Simulation summary

[DFT (r2SCAN)] ZnSb2 (Pbca): atomic volume = 31.0 A^3/atom
[r²SCAN+rVV10] Pb2Sn2O7 (Fd-3m): atomic volume = 13.4 A^3/atom
[DFT (r2SCAN)] tristrontium uranate (Sr3UO6) (P2_1/c): atomic volume = 16.2 A^3/atom [measured: volume 16.09 Å³/atom (diffraction)]
[r²SCAN+rVV10] TiGeO3 (R3m): atomic volume = 12.1 A^3/atom
[r²SCAN+rVV10] Rb6Ba2Pd (P-3m1): atomic volume = 72.3 A^3/atom
[DFT (r2SCAN)] LiAlSb4O8 (P-4b2): atomic volume = 14.5 A^3/atom
[r²SCAN0] CaLu2O4 (Fd-3m): atomic volume = 14.9 A^3/atom [measured: CaLu2O4 (Pnma): volume 13.29 Å³/atom (diffraction)]
[r²SCAN+rVV10] YInN2 (R-3m): atomic volume = 13.5 A^3/atom
[DFT (r2SCAN)] YSeS (P2_1/c): atomic volume = 21.8 A^3/atom
[DFT (r2SCAN)] Ba2Si5N8 (Pmn2_1): atomic volume = 12.6 A^3/atom
[HSEsol] YAgSnTe3 (Imm2): atomic volume = 29.3 A^3/atom
[hybrid DFT (HSE06)] ordered Zr0.75Ti0.25NbO3N (P1): atomic volume = 10.9 A^3/atom